Computed values

## orthorhombic CH3PbNO (Pnma)
r²SCANh+SOC results
calculated minimum vertical band gap: 4.570 eV

## monoclinic Sn2CdMgPb2Se6 (C2)
PBEsol results
remark: doubtful: the gap is so narrow that the bands may be crossed or inverted
calculated minimum vertical band gap: 0.297 eV

## monoclinic BiLuSr2O6 (C2/m), -1.6% biaxial strain in the (010) plane
HSE06 results
calculated minimum vertical band gap: 4.091 eV
elastic strain energy: 7.314 meV/atom
avg. in-plane stress (+ = tension): -4.888 GPa

## LaAlPAs (Cm)
HSE06 results
calculated minimum vertical band gap: 0.683 eV
median photon energy of the optical transitions: 3.912 eV

## zinc-blende BeSe (F-43m)
TASK results
calculated minimum vertical band gap: 6.359 eV
measured: smallest direct gap 5.5 eV (zincblende, direct gap at zone centre)

## SiO2 (P6222)
mTASK results
calculated minimum vertical band gap: 9.583 eV
measured: SiO2 (P42/mnm): optical gap 8.75 eV (single crystal, 290 K, optical absorption threshold)

## tetragonal SnHfO4 (P-4m2), at 3 GPa
HSE06 results
calculated minimum vertical band gap: 3.577 eV

## C6F8O4 (P-1), at 6 GPa
HSE06+D3(BJ) results
calculated minimum vertical band gap: 4.642 eV

## monoclinic ZrBaGeO5 (C2/c)
r²SCAN+rVV10 results
calculated minimum vertical band gap: 4.167 eV

## Zn3CdHg2S6 (P1)
AM05 results
calculated minimum vertical band gap: 1.135 eV

## monoclinic Zn2Sr2As3 (C2/m), -3.6% biaxial strain in the (001) plane
HSE06 results
calculated minimum vertical band gap: 0.523 eV

## monoclinic HgCu2SiSeS2Te (Cm)
TASK results
calculated minimum vertical band gap: 0.857 eV

## MgCdSe2 (C2/m), on the lattice of MgPbSe2
PBEsol results
remark: doubtful: the gap is so narrow that the bands may be crossed or inverted
calculated minimum vertical band gap: 0.373 eV

## monoclinic Nb4SrBaO12 (P2/m)
DSH results
calculated minimum vertical band gap: 5.488 eV
measured: Ba0.5Sr0.5Nb2O6 (alloy, P4bm): smallest direct gap 4.4 eV (photoelectrolysis quantum efficiency)

## tetragonal CO2 (P42/mnm), at 1 GPa
evGW0@PBEsol results
calculated minimum vertical band gap: 11.44 eV

## Cd5S3Te2 (Imm2), +0.75% biaxial strain in the (010) plane
HSE06 results
calculated minimum vertical band gap: 1.135 eV
elastic strain energy: 0.576 meV/atom
avg. in-plane stress (+ = tension): 0.572 GPa

## tetragonal In2MgS4 (I422), at 4 GPa
LDA results
calculated minimum vertical band gap: 0.501 eV

## alpha-GaAgO2, +0.8% uniaxial strain along [0001]
HSE06 results
calculated minimum vertical band gap: 3.338 eV
elastic strain energy: 0.924 meV/atom
uniaxial stress (tension positive): 3.193 GPa
measured: unstrained GaAgO2 (Pna21): band gap 2.2 eV (powder)

## C4H12I4N2 (P-1), at 3 GPa
HSE06+D3 results
calculated minimum vertical band gap: 2.703 eV
hole conductivity effective mass (directional harmonic mean): 1.142 m₀

## monoclinic Zn2SSe (Cm), -0.5% uniaxial strain along [100]
r²SCAN results
calculated minimum vertical band gap: 2.248 eV

## TaVP2O10 (P4mm), at 2 GPa
DD-RSH-CAM results
calculated minimum vertical band gap: 4.651 eV
median photon energy of the optical transitions: 10.50 eV

## tetragonal Mg2Sn2PbTe5 (I4mm), +2% uniaxial strain along [110]
M06-SX results
calculated minimum vertical band gap: 1.026 eV

## C14H6Mn2O6 (P-1), at 3 GPa
DD-r²SCANH results
calculated minimum vertical band gap: 5.322 eV

## monoclinic Zn2MgK3As3O12 (C2)
HSE06 results
calculated minimum vertical band gap: 5.239 eV